compound, space group, system, method, remark, result, observed
indium gallium zinc oxide, "P2/m, No. 10", "complex formed by a Si atom occupying a Ga lattice site and interstitial F, Ga and Zn ordered in rows, charge +1, spin 1/2, about C1 symmetry, nucleus: Si with 4 O at 1.64 to 1.68 Å, part of the defect, 4.23 Å from the atom with the most spin", DD-PBE0 on HSE06 geometries, "a lower, rearranged state exists", Voronoi atomic spin population ρ 0.000 electrons, -
the gas-phase dissociation TiF4(OH2) → TiF4 + H2O, -, -, B2GP-PLYP-D3(BJ)//ωB97X-D3(BJ), not checked against measurements, 0 K bond dissociation energy 0.47 eV, -
amorphous HfO2 with 6.7 OH per nm², -, "reaction O-H* + HfCl4 → O-HfCl3* + HCl at a full inhibitor layer of trimethoxy(phenyl)silane (bound by SiPh(OMe)3 + H* → SiC8H11O2* + CH4O; 2.5 per nm²), 1.19 nm² cell, gas at 10 Pa", transition-state theory on ωB97M-V//r²SCAN+rVV10, not checked against measurements; an unconfirmed saddle; one patch of a glass that a learned potential made; other bonds change too; with estimated vibrations, "Arrhenius activation energy Ea with the adsorbed state as initial state, T = 250 °C 1.41 eV; log10 of the rate constant from the adsorbed state in s⁻¹ at 250 °C -0.4; log10 of the back-reaction rate constant in s⁻¹ at 250 °C 8.4; log10 of the reaction probability per impingement at T = 250 °C -8.2", -
Mo(CO)2 bound to the silicon-terminated (10-11) face of hexagonal-phase MoSi2, -, -, rev-vdW-DF2, the surface itself rearranges, "net Bader charge of the adsorbate -0.08 e; adsorbate-induced work function change, one adsorbate per 1.07 nm² 0.21 eV; highest harmonic vibrational frequency of the adsorbate 1942 1/cm", -
C at the (310)[001] Σ5 STGB of bcc Mo, -, "interstitial, 1.27 solute atoms per nm²", PBEsol + Landauer transport, the same calculation in r2SCAN missed its lab check on pure metals' clean boundaries, solute-induced increase in specific grain boundary resistance 0.092 fΩ m²; specific resistance 0.729 fΩ m²; electron reflection coefficient R (mean) 48.0 %; Landauer conductance per unit area 0.6584 ×10¹⁵ S/m², -
Nb2SnC MAX phase, P63/mmc, -, r2SCAN meta-GGA, -, lattice constant a 3.265 Å; lattice parameter c 13.784 Å, "a = 3.238 Å (powder, X-ray diffraction)"
Al + Cd system (two neutral atoms in free space), -, "lowest electronic state found, head-on collision, by centre-of-mass energy", scalar-relativistic r²SCAN, not checked against measurements, internuclear separation at closest approach for E = 1 eV 2.089 Å; internuclear separation at closest approach for E = 3 eV 1.881 Å; internuclear separation at closest approach for E = 10 eV 1.582 Å; internuclear separation at closest approach for E = 30 eV 1.290 Å; internuclear separation at closest approach for E = 100 eV 1.010 Å; internuclear separation at closest approach for E = 300 eV 0.774 Å, -
gaseous GeCl3I, -, name: trichloroiodogermane, PBE0-D3(BJ)//ωB97X-D3(BJ), "not checked against measurements; probably a little low, as the bonds to iodine come out too short", EA_vert 1.18 eV; vertical detachment energy (VDE) of the anion 3.40 eV, -
"hydroxylated wurtzite ZnO(0001), with 5.6 bridging OH per nm²", -, "surface O atom (bonded to H and 2 Zn; accepting an H bond from O; 0.1 Å above the adsorbate-free surface's top heavy atom) beside reacted EtOH (split into C2H5O (on Zn) and H (on O)), coverage 0.92 per nm²", r²SCAN on r²SCAN+rVV10 geometries, the slab has an unscreened polarization field; other products may be lower, "ground-state partial charge on O from Bader analysis -1.28 e; final-state Bader charge of O, including the core-hole charge -0.82 e", -
copper dialuminide, "I4/mcm, No. 140", "randomly distributed Al_Cu substitutional defects, 2.9 per 100 lattice sites, or 9% of the Cu sites", DFT (PBEsol), -, "g(EF), electronic density of states per atom at the Fermi level 0.32 states/(eV atom)", -
NiSi2, Fm-3m, "randomly placed interstitial O atoms, 5.8 per 100 lattice sites", DFT (PBEsol), not fully relaxed, calculated density 4.75 g/cm^3; volume dilatation referred to a perfect lattice of as many sites (uncertain by no less than 0.5 percentage points) 5.0 %, -
amorphous Ga-Zn-O with Ga:Zn = 5:1, -, "O atom (neighbours Ga at 1.84 Å (which has 5 O), Ga at 1.85 Å (3 O), Zn at 2.04 Å (5 O); 3.39 Å from the defect) at an O vacancy holding two H (charge +1; as H2; the missing O was bonded to 3 Ga; nearest metals Ga at 1.7 Å, Ga at 2.6 Å, Ga at 2.8 Å, Ga at 2.9 Å and Ga at 3.4 Å)", r2SCAN meta-GGA, not checked against measurements; a learned potential made the glass; this form is never the stable one in HSE06, ¹⁷O isotropic hyperfine coupling constant -65.2 MHz; principal ¹⁷O HFCC (smallest in magnitude) -51.8 MHz; intermediate-magnitude ¹⁷O A-tensor principal component -52.3 MHz; ¹⁷O hyperfine coupling Azz (largest-magnitude principal value) -91.6 MHz, -
interstitial B in a stack of amorphous SiO2 between Mo(110) electrodes with 1.8 more O per nm², -, "1.7 Å from the electrode's outer plane at interface 1, 8.9×10¹³ per cm²", HSE06 hybrid DFT, one site in one model, ΔN_Bader of the electrode due to the defect (positive for electrons gained) 0.62; net Bader charge of the B atom 1.22 e, -
a-SiO2 (4.1 OH/nm²), -, "C atom (in a molecule with no bond to the surface; bonded to 3 H and C) of intact adsorbed EtI, coverage 0.69 per nm²", HSE06 ΔSCF on r²SCAN+rVV10 geometries, "not checked against measurements; one small patch, and a learned potential made the glass; the surface is metastable, as it has a lower form", core-level C 1s binding-energy shift (relative to C bonded to 3 H and C in gaseous EtI) -0.88 eV, -
amorphous In-Ga-Zn-O (In:Ga:Zn = 1:2:1), -, "O atom (neighbours Ga at 1.91 Å (which has 3 O), Zn at 1.97 Å (4 O), Zn at 2.04 Å (4 O), In at 2.47 Å (6 O); 3.07 Å from the defect) at an O vacancy (charge +1; the missing O was bonded to 1 In and 2 Ga; nearest metals Ga at 1.6 Å, Ga at 2.8 Å, In at 2.8 Å, In at 2.9 Å and Zn at 3.2 Å)", r2SCAN meta-GGA, not checked against measurements; a learned potential made the glass; this form is never the stable one in HSE06, ¹⁷O isotropic hyperfine coupling constant -45.3 MHz; principal ¹⁷O HFCC (smallest in magnitude) -34.7 MHz; intermediate-magnitude ¹⁷O A-tensor principal component -35.0 MHz; ¹⁷O hyperfine coupling Azz (largest-magnitude principal value) -66.3 MHz, -
elementary step C2* → 2C* on silicon-terminated CoSi2(111), -, -, harmonic transition-state theory on r²SCAN+rVV10//rev-vdW-DF2, "the same calculation in rev-vdW-DF2 missed its lab check on barriers; the surface itself rearranges; the saddle has no imaginary mode on a rigid slab; the barrier may be too low, as DFT didn't follow the whole path", "log10 of the reverse rate constant in s⁻¹ at 300 °C, per site at unit coverages 7.3", -
amorphous In2O3, -, "In atom (bonded to 6 O at 2.06 to 2.37 Å), defect-free, quenched sample 2", r2SCAN meta-GGA, "such values missed their lab check, which had only other elements; a learned potential made the glass", ¹¹⁵In NQCC (C_Q) 202 MHz; electric field gradient asymmetry parameter 0.66, -
NbHg3F6, "P-31m, No. 162", r2SCAN structure, r2SCAN meta-GGA, "without dispersion, so weakly bound layers or chains may lie too far apart", Fermi velocity averaged over the Fermi surface 16.5 ×10⁵ m/s, -
gas-phase reaction e + RuCl3 → RuCl2 + Cl⁺ + 2e, -, -, r²SCAN-D4//ωB97X-D3(BJ), not checked against measurements, thermochemical reaction threshold ΔE(0 K) 15.82 eV, -
gas-phase dissociative electron attachment e⁻ + Hf(NH2)(NMe2)3 → Hf(NMe2)3 + NH2⁻, -, -, B2GP-PLYP-D3(BJ)//ωB97X-D3(BJ), not checked against measurements, thermochemical reaction threshold ΔE(0 K) 3.98 eV, -
the aqueous cleavage of the Si-C bond of Si(CH3)3-CH3 (a cluster model of a low-k organosilicate) by HF, -, "3 further explicit waters, etchant at 1 mol/L, direct path with no adduct", LC-ωPBE-D3(BJ)/SMD//B3LYP-D4, this method missed its lab check, "ΔGRC relative to isolated reactants (T = 25 °C) 26.5 kJ/mol; Gibbs free energy change from the isolated reactants to the first transition state, which involves hydrogen transfer, at 25 °C 160.2 kJ/mol; Gibbs free energy of the intermediate (bond intact) relative to the separated reactants at 25 °C 150.4 kJ/mol; Gibbs energy of the second transition state relative to the separated reactants (Si-F forms and Si-C breaks, 25 °C) 160.5 kJ/mol; product-complex free energy at 25 °C, referenced to the free reactants -84.3 kJ/mol", -
the gas-phase ion-pair formation e⁻ + AlMe(NMe2) → AlMe⁺ + NMe2⁻ + e⁻, -, -, CCSD(T)//ωB97X-D3(BJ), not checked against measurements, thermochemical reaction threshold ΔE(0 K) 9.74 eV, -
zinc(II) sulfide, "F-43m, No. 216", "1/2⟨110⟩{001} edge dislocation, Burgers vector 1/2⟨110⟩, line along ⟨110⟩, glide plane (001), lowest core structure found, dipole array with cores 19 Å apart", dielectric-dependent r²SCAN hybrid on r²SCAN geometries, the same calculation in HSE06 missed its lab check; the crystal between the cell's cores is strongly sheared, "highest occupied level relative to the bulk VBM, over both cores (bulk band gap 3.95 eV) 1.32 eV; lowest unoccupied level relative to the bulk VBM (over both cores, bulk band gap 3.95 eV) 3.39 eV", -
initial complex formed between CuCl and H2O in the gas phase before the oxidative-addition step that yields CuH(OH)Cl, -, singlet, PW6B95-D3(BJ)//ωB97X-D3(BJ), not checked against measurements, relative enthalpy ΔH at 298 K (isolated reactants taken as zero) -102.8 kJ/mol, -